{"compound": "cubic rhenium trioxide", "space_group": "Pm-3m", "system": "under uniaxial strain of -0.75% in the [110] direction", "method": "PBE", "remark": "doubtful", "density of states within about 0.2 eV of the Fermi energy [states/eV per atom]": 0.218}
{"compound": "rock-salt titanium carbide", "method": "PBEsol", "density of states within about 0.2 eV of the Fermi energy [states/eV per atom]": 0.150, "Fermi velocity averaged over the Fermi surface [10⁵ m/s]": 5.629, "direction-averaged Drude plasma frequency [eV]": 3.581, "directionally averaged resistivity–mean free path product [10⁻¹⁶ Ω m²]": 23.65}
{"compound": "beta-Sn", "space_group": "I41/amd", "method": "PBEsol+SOC", "density of states within about 0.2 eV of the Fermi energy [states/eV per atom]": 0.464, "Fermi velocity averaged over the Fermi surface [10⁵ m/s]": 12.73}
{"compound": "anti-NiAs-type niobium nitride", "system": "at 12 GPa", "method": "PBEsol", "density of states within about 0.2 eV of the Fermi energy [states/eV per atom]": 0.193, "Fermi velocity averaged over the Fermi surface [10⁵ m/s]": 4.974, "direction-averaged Drude plasma frequency [eV]": 3.619, "ωp (basal plane) [eV]": 3.381, "free-carrier plasma energy in the c direction [eV]": 4.055, "directionally averaged resistivity–mean free path product [10⁻¹⁶ Ω m²]": 20.00, "experiment": "NbN (Fm-3m): plasma energy 8.89 eV (film, Drude-Lorentz fit to a published dielectric function), plasma energy 7.17 eV (film, 295 K, Drude-Lorentz fit to published optical spectra)"}
{"compound": "cubic GaIn2", "space_group": "Fm-3m", "system": "fixed PtIn2 cell", "method": "WC", "density of states within about 0.2 eV of the Fermi energy [states/eV per atom]": 0.443}
{"compound": "trigonal CuIrPtRu", "space_group": "P3m1", "method": "PBE", "density of states within about 0.2 eV of the Fermi energy [states/eV per atom]": 0.996, "Fermi velocity averaged over the Fermi surface [10⁵ m/s]": 4.131}
{"compound": "cubic Na (sodium)", "space_group": "Im-3m", "system": "at 2 GPa", "method": "WC", "density of states within about 0.2 eV of the Fermi energy [states/eV per atom]": 0.403, "Fermi velocity averaged over the Fermi surface [10⁵ m/s]": 11.47, "direction-averaged Drude plasma frequency [eV]": 6.631, "directionally averaged resistivity–mean free path product [10⁻¹⁶ Ω m²]": 12.46, "experiment": "Na (bcc, Im-3m) at ambient pressure: plasma energy 5.71 eV (optical)"}
{"compound": "Pd", "space_group": "Fm-3m", "method": "WC+SOC", "density of states within about 0.2 eV of the Fermi energy [states/eV per atom]": 2.060, "Fermi velocity averaged over the Fermi surface [10⁵ m/s]": 2.909}
{"compound": "hexagonal TiB2 (titanium diboride)", "space_group": "P6/mmm", "system": "fixed ZrB2 cell", "method": "PBE+SOC", "density of states within about 0.2 eV of the Fermi energy [states/eV per atom]": 0.162, "Fermi velocity averaged over the Fermi surface [10⁵ m/s]": 4.093}
{"compound": "TaNb3", "space_group": "P4/mmm", "system": "on the lattice of TaMo3", "method": "PBEsol", "density of states within about 0.2 eV of the Fermi energy [states/eV per atom]": 1.294, "Fermi velocity averaged over the Fermi surface [10⁵ m/s]": 5.230, "direction-averaged Drude plasma frequency [eV]": 9.568, "ωp (basal plane) [eV]": 9.561, "free-carrier plasma energy in the c direction [eV]": 9.584, "directionally averaged resistivity–mean free path product [10⁻¹⁶ Ω m²]": 3.872}
{"compound": "L11 CuPt", "space_group": "R-3m", "system": "+4.5% [0001] uniaxial strain, lateral dimensions fixed", "method": "PBE", "remark": "doubtful", "density of states within about 0.2 eV of the Fermi energy [states/eV per atom]": 0.439, "uniaxial tensile stress (negative in compression) [GPa]": 11.74}
{"compound": "cubic Pd3Sc", "space_group": "Pm-3m", "system": "fixed YPd3 cell", "method": "r²SCAN", "density of states within about 0.2 eV of the Fermi energy [states/eV per atom]": 0.652, "Fermi velocity averaged over the Fermi surface [10⁵ m/s]": 3.801}
{"compound": "A15 Nb3Ga", "space_group": "Pm-3n", "system": "on the lattice of Nb3Sb", "method": "SCAN", "density of states within about 0.2 eV of the Fermi energy [states/eV per atom]": 1.485}
{"compound": "L12 ScPt3", "space_group": "Pm-3m", "method": "LDA", "density of states within about 0.2 eV of the Fermi energy [states/eV per atom]": 0.660, "Fermi velocity averaged over the Fermi surface [10⁵ m/s]": 4.038}
{"compound": "AgCd", "space_group": "Pm-3m", "system": "-2.4% uniaxial strain along [111]", "method": "PBEsol", "density of states within about 0.2 eV of the Fermi energy [states/eV per atom]": 0.243, "Fermi velocity averaged over the Fermi surface [10⁵ m/s]": 15.49, "direction-averaged Drude plasma frequency [eV]": 9.272, "ωp (basal plane) [eV]": 9.230, "free-carrier plasma energy in the c direction [eV]": 9.356, "directionally averaged resistivity–mean free path product [10⁻¹⁶ Ω m²]": 8.836}
{"compound": "Nb4Si2CN", "space_group": "P-3m1", "system": "on the lattice of Nb4Al2CN", "method": "PBEsol", "density of states within about 0.2 eV of the Fermi energy [states/eV per atom]": 0.543}